| Compound | Space group | Case | Method | Remark | Result | measured |
|---|---|---|---|---|---|---|
| InSbSe₃ | Cmc2₁ | - | r2SCAN+D3(BJ) | - | volume 26.7 Å³ per atom | - |
| CoPd₅ | R32 | -3% biaxial strain in the (0001) plane, other dimensions held | PBEsol+SOC | - | density of states within about 0.2 eV of the Fermi level 1.287 states/eV per atom; largest spin moment on one atom 2.103 μB; largest orbital moment on one atom, in size 0.106 μB | - |
| ordered AlP₀.₆₂₅Sb₀.₃₇₅ | Amm2 | - | mTASK | - | hole mass (harmonic mean over directions) 0.376 m_e | - |
| C12H14Cl4N4O2Pt | P-1 | at 6 GPa | rVV10 | - | volume 9.1 Å³ per atom | C12H14Cl4N4O2Pt (P-1) at ambient pressure: volume 11.39 Å³/atom (173 K, diffraction) |
| ordered MnIr₂In₀.₅Al₀.₅ | P4/mmm | - | PET-OMat-S (machine-learned potential) | without LO-TO splitting | top optical phonon 326 cm⁻¹ | - |
| CdZn₂O₃ | I4̄m2 | - | AM05 | - | volume 13.2 Å³ per atom | - |
| TaVSe₅ | P1̄ | - | MVS | - | density of states within about 0.4 eV of the Fermi level 0.522 states/eV per atom | - |
| Cs4Ta3NbO12 | Im-3m | - | r2SCANh | - | calculated smallest direct gap 2.771 eV | - |
| GaB₃NPAs₂ | Cm | - | PET-OMAD-S+D3(BJ) (machine-learned potential) | - | volume 12.2 Å³ per atom | - |
| Sn2BiNbO6 | R3 | +3% uniaxial strain along [11-20] | GW (G0W0@r2SCAN) | - | calculated band gap 3.03 eV | - |
| GeS₂ (germanium(IV) sulfide) | P2₁/c | on the lattice of SiS2 | r2SCAN+D3(BJ) | - | mean electron mass 0.64 electron masses | - |
| Ru₄Ni₅ | I4/mmm | - | SevenNet-l3i5 (machine-learned potential) | - | volume 12.3 Å³ per atom | - |
| SrMnO3 | R-3c | - | HISS | not the ground state; doubtful | calculated band gap 1.17 eV | SrMnO3 (4H hexagonal perovskite, P63/mmc): band gap 2.5 eV (film, UV-Vis transmission) |
| CuBS₂ | P2₁ | - | HSE06 | - | calculated smallest direct gap 2.236 eV; hole mass (harmonic mean over directions) 1.539 m_e | CuBS2 (I-42d): band gap 3.61 eV (powder, UV-Vis diffuse reflectance) |
| SnPt3S3Se5 | Pm | - | rev-vdW-DF2 | - | energy of formation -0.41 eV per atom | - |
| K₂GeBr₃Cl₂I | Cm | - | HSE06 | doubtful: it includes the strain energy of another functional's geometry | energy of formation -1.21 eV per atom | - |
| W₃Mo₄ | Fmm2 | +0.8% uniaxial strain along [001] | PBEsol | - | density of states within about 0.2 eV of the Fermi level 0.580 states/eV per atom; energy relative to the unstrained cell 0.986 meV/atom; uniaxial stress, positive in tension 2.716 GPa | - |
| Ti₂Ru₂CoCuAl₂ | P4̄m2 | P-4m2 order with 67% unlike pairs | BLYP | doubtful: it includes the strain energy of another functional's geometry | energy relative to the P-4m2 order with 100% unlike pairs -20.27 meV/atom | - |
| Au₂Al₂C₃ | R3m | at 3 GPa | LDA | - | density of states within about 0.2 eV of the Fermi level 0.400 states/eV per atom | - |
| delafossite YCuO₂ | R3̄m | - | PBEsol | - | elastic constant C33 287.5 GPa; elastic constant C44 14.06 GPa; Poisson's ratio (Hill average) 0.373 | - |
| Ca₃PdGa₃Sn₂ | P6̄2m | - | PET-MAD-S 1.6 (machine-learned potential) | without LO-TO splitting | top optical phonon 218 cm⁻¹ | - |
| Hf₂RePt | P4/mmm | - | HSE06 | doubtful: differences from other cells or methods may come from unequal k-meshes, smearings or other settings | shear modulus (Hill average) 92.56 GPa; Young's modulus (Hill average) 241.7 GPa; elastic constant C11 350.7 GPa; elastic constant C12 153.2 GPa; elastic constant C13 124.5 GPa; elastic constant C33 357.7 GPa | - |
| BaLaMn₂S₅ | P4/mmm | -0.75% biaxial strain in the (001) plane | HSE06 | - | net moment 1.00 μB per atom | - |
| Tl2O6BrCl | R3m | - | HSE06 | - | lattice constant a 6.152 Å; density 5.325 g/cm³; mean distance to the nearest neighbour 1.843 Å | - |